Simulation summary

Compound  Space group  Theory  B_0 [GPa]  experimental value
O4 Pd1 Ti1  Cmmm  DFT-r2SCAN  236  -
Hf4 Ir2 Mn1  R-3m  DFT-r2SCAN  177  -
Ba5Al5Ge  P-6m2  DFT-r2SCAN  32  -
Mo1 Nb1 Ta1  Fmm2  DFT-r2SCAN  210  Mo1 Nb1 Ta1 (bcc, Im-3m): bulk modulus = 174 GPa (polycrystal, as laser-clad deposit, some gas porosity)
Co1 Hf1 Pt1 Zn1  F-43m  DFT-r2SCAN  175  -
DyRh3C  Pm-3m  DFT-r2SCAN  216  -
Sr2MgAg4Zn3  P-4m2  DFT-r2SCAN  53  -
Gd2 Mo1 O6  C2/c  DFT-r2SCAN  119  -
Mn3 P1 Se8  R-3m  r2SCAN+rVV10  37  -
Ba1 Pd4 Si2 Sr1  P-6m2  DFT-r2SCAN  74  -
C18H22CuN4O8S2  P-1  r2SCAN+rVV10  20  -
Ti1 Zn7  Fm-3m  DFT-r2SCAN  97  -
As4 Ba4 Ge1  P42/nmc  r2SCAN+rVV10  40  -
Ti5VMn6  Immm  DFT-r2SCAN  67  -
In5 Mg1 Zr2  Pbam  DFT-r2SCAN  82  -
Mg1 Sr2 Zn7  P-4m2  DFT-r2SCAN  51  -
Zr2Mo3Cr  R-3m  DFT-r2SCAN  173  -
Be1 Mg1 Te2  I-42d  r2SCAN+rVV10  48  -
Rh2 Ru1 Sc3  P4/mmm  DFT-r2SCAN  151  -
Ir  R-3m  DFT-r2SCAN  377  Ir (fcc, Fm-3m): bulk modulus = 360 GPa (300 K, synchrotron powder XRD in diamond-anvil cell)
Na2Ni(CN)4·3H2O  P-1  r2SCAN+rVV10  25  -
NiCu2Zn3  P-3m1  DFT-r2SCAN  146  -
Ge1 Pt1 S1  P213  DFT-r2SCAN  147  -
Fe1 Sn2  C2/m  DFT-r2SCAN  58  -
Au4In  C2/m  DFT-r2SCAN  133  -
Sc2 Se3 Y1  Immm  DFT-r2SCAN  86  -
S1 Sn1  P-1  r2SCAN+rVV10  21  S1 Sn1 (alpha): bulk modulus = 36.6 GPa
Ca1 Mg1 Sn1  Pnma  DFT-r2SCAN  44  -
Al3 Ta2 Ti3  Immm  DFT-r2SCAN  138  -
ZnP3  Pmmn  DFT-r2SCAN  79  -
Ba2Au3As  Fmmm  DFT-r2SCAN  54  -
As1 Ba2 Sr1  R3m  r2SCAN+rVV10  13  -